| compound | symmetry | system | method | remark | E_vac − E_F [eV] | experiment |
|---|---|---|---|---|---|---|
| Ti4CrGe3 | I4/mcm | (101) surface, 8.8 Å film | PBEsol | - | 3.99 | - |
| rhombohedral BaPtAl2(11-20) surface | #160 | thickness t = 10.9 Å | r2SCAN+rVV10 | - | 3.09 | - |
| tetragonal Sr2Pd4P3(100) surface | #119 | thickness t = 8.4 Å | HLE17 | - | 4.05 | - |
| trigonal Mg7In2(10-10) surface | #162 | thickness t = 9.5 Å | GAM | - | 3.58 | - |
| ScGeTe | - | (100)-cut slab, film thickness ~10 Å, plane indexed on the ordered lattice, S replacing the outermost Te atoms | HSE06 | - | 4.16 | - |
| tetragonal MgZr3N4(100) surface | #139 | thickness t = 6.8 Å | PBEsol | doubtful | 2.40 | - |
| rhombohedral Ta7Ir6(10-11) surface | #166 | thickness t = 13.4 Å | PBEsol | - | 4.62 | - |
| WPd3 | Pmmn | (100) surface, 6.8 Å film | MS-PBEl | - | 4.93 | - |
| rhombohedral CoCu2Al4(11-20) surface | #166 | thickness t = 6.9 Å | PBEsol | - | 4.34 | - |
| L12 Ni3Ge(311) surface | #221 | thickness t = 4.3 Å | BEEF-vdW | - | 4.90 | - |
| face-centered cubic Ni(111) surface | - | thickness t = 14.0 Å | r²SCAN | - | 4.90 | work function 5.35 eV (fcc, (111) face) |
| tetragonal Ir2Ni(001) surface | #139 | thickness t = 10.8 Å | vdW-DF-cx | - | 5.56 | - |
| BaCuBiAs | P4/nmm | (100) surface, 10.9 Å film | LDA | - | 4.00 | - |
| monoclinic MgPt2Si2(010) surface | #12 | thickness t = 6.8 Å | r²SCAN | - | 4.61 | - |
| hexagonal ScCuIn(10-10) surface | #189 | thickness t = 6.3 Å | r²SCAN | - | 3.83 | - |
| rhombohedral SrIrZn2(11-20) surface | #166 | thickness t = 6.4 Å | r²SCAN | doubtful: the cell's symmetry or starting geometry may have kept it from a lower structure | 3.58 | - |
| orthorhombic Y2Rh2Zn(010) surface | #71 | thickness t = 11.6 Å | HSE06 | - | 3.34 | - |
| orthorhombic Au3Ag4(010) surface | #71 | thickness t = 6.1 Å | HSE12s | - | 4.44 | - |
| CoPd | - | (0001)-cut slab, approx. thickness: 8 Å, orientation: {111} (parent cubic basis) | PBEsol | - | 5.06 | - |
| monoclinic CoNi2Sn4(001) surface | #12 | thickness t = 15.0 Å | PBEsol | - | 4.18 | - |
| monoclinic CoAgCu(110) surface | #12 | thickness t = 10.1 Å | r2SCAN+rVV10 | - | 4.07 | - |
| HfNb6Mo2 | - | (001)-cut slab, film thickness ~9 Å, plane indexed on the ordered lattice | HSEsol+SOC | - | 3.63 | - |
| tetragonal Rh5Pd(101) surface | #123 | thickness t = 10.4 Å | HSE12s | - | 4.67 | - |
| tetragonal Mg2Ru2Sn(100) surface | #127 | thickness t = 9.9 Å | HSE06 | - | 3.84 | - |